DFT results

At the r2SCAN meta-GGA level, rhombohedral caesium magnesium chloride (R-3m) shows a formation enthalpy of -2.26 eV/atom.
At the DFT (PBE) level, triclinic CdSnSiGeO7 (P1) shows a formation enthalpy of -1.85 eV/atom.
According to DFT (PBE), Pt3ZnNi2 (C2/m) has a formation enthalpy of -0.24 eV/atom.
At the DFT (PBEsol) level, monoclinic Ag2CuSn (P21/m) shows a formation enthalpy of 0.00 eV/atom.
At the DFT (PBE) level, a sheet of TaSnSe4 (C2/m) (1 layer) (remark: doubtful: it includes the strain energy of another functional's geometry) shows a formation enthalpy of -0.54 eV/atom.
At the DFT (PBE) level, orthorhombic Sn4Ge2HfSiO16 (Fmmm) shows a formation enthalpy of -1.91 eV/atom.
At the PBE+D3(BJ) level, InGa5Al3Sb3As6 (P31m) (remark: doubtful: it includes the strain energy of another functional's geometry) shows a formation enthalpy of -0.23 eV/atom.
According to PET-MAD-S 1.6 (machine-learned potential), Ga2AlInS6 (R3) has a formation enthalpy of -0.81 eV/atom.
At the MACE-MPA-0 (machine-learned potential) level, SrCdAs2O7 (P-1) shows a formation enthalpy of -1.83 eV/atom.
At the DFT (PBEsol) level, Nb3CN2 (I4/mmm) shows a formation enthalpy of -1.03 eV/atom.
At the PBE+D3(BJ) level, orthorhombic Zn4SeTe3 (Amm2) (remark: doubtful: it includes the strain energy of another functional's geometry) shows a formation enthalpy of -0.44 eV/atom.
At the PET-OMat-S (machine-learned potential) level, monoclinic Bi2Sb2Se3Te3 (Cm) (remark: doubtful: it includes the strain energy of another functional's geometry) shows a formation enthalpy of -0.22 eV/atom.
At the r2SCAN meta-GGA level, rhombohedral Ta6NbC7 (R-3m) shows a formation enthalpy of -0.72 eV/atom.
At the DFT (PBEsol) level, monoclinic Mg2ZnO3 (P21/m) shows a formation enthalpy of -2.30 eV/atom.
According to r2SCAN meta-GGA, tetragonal Zr2Ga (I4/mcm) (remark: doubtful: it includes the strain energy of another functional's geometry) has a formation enthalpy of -0.53 eV/atom. Experiment gives it a formation enthalpy of -160 kJ/mol (give or take 0.022, by direct synthesis calorimetry).
At the DFT (PBEsol) level, monoclinic Pt4Pd (C2/m) shows a formation enthalpy of -0.02 eV/atom.
According to DFT (PBEsol), orthorhombic KScBr4 (Cmmm) has a formation enthalpy of -1.96 eV/atom.
According to r2SCAN meta-GGA, hexagonal Fe2GeSi (P-6m2) (remark: doubtful: it includes the strain energy of another functional's geometry) has a formation enthalpy of -0.06 eV/atom.
At the SevenNet-0 (machine-learned potential) level, orthorhombic NbPSe (Immm) shows a formation enthalpy of -0.77 eV/atom.
At the vdW-DF-C09 level, an isolated sheet of rhombohedral MnGaAlSe4 (R3m) (thickness 1 layer) (remark: doubtful: it includes the strain energy of another functional's geometry) shows a formation enthalpy of -0.44 eV/atom.
At the rSCAN level, rhombohedral SiGe (R-3m) (remark: doubtful: it includes the strain energy of another functional's geometry) shows a formation enthalpy of 0.02 eV/atom.
At the SevenNet-l3i5 (machine-learned potential) level, tetragonal MgZnO2 (I41/amd) shows a formation enthalpy of -2.00 eV/atom.
According to DFT-LDA, hexagonal Sr2Cl3I (P-6m2) has a formation enthalpy of -2.28 eV/atom.
At the PET-MAD-S 1.6 (machine-learned potential) level, TaIrSi2 (Pmn21) shows a formation enthalpy of -0.41 eV/atom.
According to r2SCAN meta-GGA, chalcopyrite magnesium silicon arsenide (I-42d) has a formation enthalpy of -0.42 eV/atom.
According to DFT (PBEsol), orthorhombic HfZrN (Pmn21) has a formation enthalpy of -1.37 eV/atom.
According to DFT (PBE), orthorhombic WV3O8 (Pmmm) has a formation enthalpy of -2.26 eV/atom.
According to revPBE, orthorhombic Mn2HgS3 (Imm2) (remark: doubtful: it includes the strain energy of another functional's geometry) has a formation enthalpy of -0.55 eV/atom.
According to PBE+D3(BJ), rhombohedral CdHfCl6 (R3) has a formation enthalpy of -1.68 eV/atom.
At the PBE+D3(BJ) level, a sheet of NbMo2S3Se3 (Cm) (1 layer) shows a formation enthalpy of -0.79 eV/atom.
At the r2SCAN+D3(BJ) level, rhombohedral Sc3InGa2N6 (R3) shows a formation enthalpy of -1.19 eV/atom.
At the PET-MAD-S 1.6+D3(BJ) (machine-learned potential) level, an isolated sheet of monoclinic ZrSnSSe3 (Cm) (thickness 1 layer) shows a formation enthalpy of -0.97 eV/atom.